DFT-PBEsol run on Hf2TiIrO8 [Cmm2], (010) surface, film thickness 10.1 Å finished: average DOS within approximately ±0.2 eV of the Fermi level = 0.295 states/eV per atom, spin polarisation of the electronic states near the Fermi level = -68.65 %, highest spin magnetic moment among all atomic sites = 0.618 μB
HISS run on Pu2Ni2Sn [P4/mbm], (100) surface, film thickness 3.5 Å (remark: not the ground state) finished: average DOS within approximately ±0.2 eV of the Fermi level = 0.494 states/eV per atom, spin polarisation of the electronic states near the Fermi level = 43.83 %, highest spin magnetic moment among all atomic sites = 4.735 μB
PBEsol+SOC run on GdPtP [P-6m2] finished: average DOS within approximately ±0.2 eV of the Fermi level = 0.406 states/eV per atom, highest spin magnetic moment among all atomic sites = 6.752 μB, maximum absolute local orbital moment = 0.052 μB
DFT-r2SCAN run on SrAu6Ge [R-3m], (11-20) surface, film thickness 17.1 Å finished: average DOS within approximately ±0.2 eV of the Fermi level = 0.285 states/eV per atom
DFT (LDA) run on CaZn2GaSi [I-4m2] finished: average DOS within approximately ±0.2 eV of the Fermi level = 0.237 states/eV per atom
DFT-PBEsol run on full-Heusler TiMn2Al, (110) surface, film thickness 10.4 Å (remark: doubtful) finished: average DOS within approximately ±0.2 eV of the Fermi level = 0.944 states/eV per atom, spin polarisation of the electronic states near the Fermi level = -39.12 %, highest spin magnetic moment among all atomic sites = 2.507 μB
DFT-HSE06 run on La2Pd2Au3 [C2/m], (001) surface, 6.7 Å film (remark: doubtful) finished: average DOS within approximately ±0.2 eV of the Fermi level = 0.695 states/eV per atom
BLYP run on Sc3Pd2Al3Si [P-62m] finished: average DOS within approximately ±0.2 eV of the Fermi level = 0.441 states/eV per atom
DFT-PBEsol run on Fe7Co [Fmmm], (110) surface, film thickness 7.9 Å (remark: doubtful) finished: average DOS within approximately ±0.2 eV of the Fermi level = 1.424 states/eV per atom, spin polarisation of the electronic states near the Fermi level = 4.23 %, highest spin magnetic moment among all atomic sites = 2.039 μB
DFT-r2SCAN run on Cu3Sn, (0001) thin film, around 8 Å in thickness finished: average DOS within approximately ±0.2 eV of the Fermi level = 0.268 states/eV per atom
DFT-HSE06 run on Mg4Pt2PdAu [R-3m] finished: average DOS within approximately ±0.2 eV of the Fermi level = 0.309 states/eV per atom
vdW-DF-C09 run on Mg3TiRh4 [R-3m], (11-20) surface, film thickness 10.9 Å finished: average DOS within approximately ±0.2 eV of the Fermi level = 0.478 states/eV per atom
DFT-r2SCAN run on LaRuSi2 [P21/m], (010) surface, 10.2 Å film finished: average DOS within approximately ±0.2 eV of the Fermi level = 0.447 states/eV per atom
r2SCAN+rVV10 run on Fe5Rh [C2/m], (100) surface, 4.3 Å film finished: average DOS within approximately ±0.2 eV of the Fermi level = 0.908 states/eV per atom, spin polarisation of the electronic states near the Fermi level = -71.63 %, highest spin magnetic moment among all atomic sites = 3.269 μB
HISS run on BaAgZn2 [R3m], (11-20) surface, film thickness 11.2 Å finished: average DOS within approximately ±0.2 eV of the Fermi level = 0.596 states/eV per atom
DFT-r2SCAN run on Ag3Al [C2/m] finished: average DOS within approximately ±0.2 eV of the Fermi level = 0.259 states/eV per atom
DFT-HSE06 run on Ca3PdIn3Ge2 [P-62m] finished: average DOS within approximately ±0.2 eV of the Fermi level = 0.203 states/eV per atom
r2SCAN+SOC run on Ta4Pd [Fmmm], (010) surface, 4.5 Å film finished: average DOS within approximately ±0.2 eV of the Fermi level = 0.930 states/eV per atom
DFT-r2SCAN run on LaRu2SiAs [I4mm], (100) surface, film thickness 12.6 Å finished: average DOS within approximately ±0.2 eV of the Fermi level = 0.436 states/eV per atom
DFT-PBEsol run on MgLa2RhO6 [P21/c], (010) surface, 11.2 Å film finished: average DOS within approximately ±0.2 eV of the Fermi level = 0.500 states/eV per atom, spin polarisation of the electronic states near the Fermi level = -67.03 %, highest spin magnetic moment among all atomic sites = 0.528 μB
DFT-HSE06 run on Ni3Fe [P4/mmm], (110) surface, film thickness 7.0 Å finished: average DOS within approximately ±0.2 eV of the Fermi level = 0.231 states/eV per atom, spin polarisation of the electronic states near the Fermi level = -9.99 %, highest spin magnetic moment among all atomic sites = 3.352 μB
optPBE-vdW run on MgLa2Cu2 [P4/mbm], (101) surface, film thickness 5.2 Å finished: average DOS within approximately ±0.2 eV of the Fermi level = 1.209 states/eV per atom
rVV10 run on NiSe2 (nickel diselenide) [P-3m1] finished: average DOS within approximately ±0.2 eV of the Fermi level = 0.502 states/eV per atom, mean Fermi velocity ⟨vF⟩ = 4.696 10⁵ m/s
DFT-PBEsol run on L10 FeNi finished: average DOS within approximately ±0.2 eV of the Fermi level = 0.631 states/eV per atom, mean Fermi velocity ⟨vF⟩ = 4.480 10⁵ m/s, spin polarisation of the electronic states near the Fermi level = -34.36 %, highest spin magnetic moment among all atomic sites = 2.562 μB; vs experimental value: FeNi (alloy, Fm-3m): ordered moment = 2.6 μB (for Fe, neutron diffuse scattering)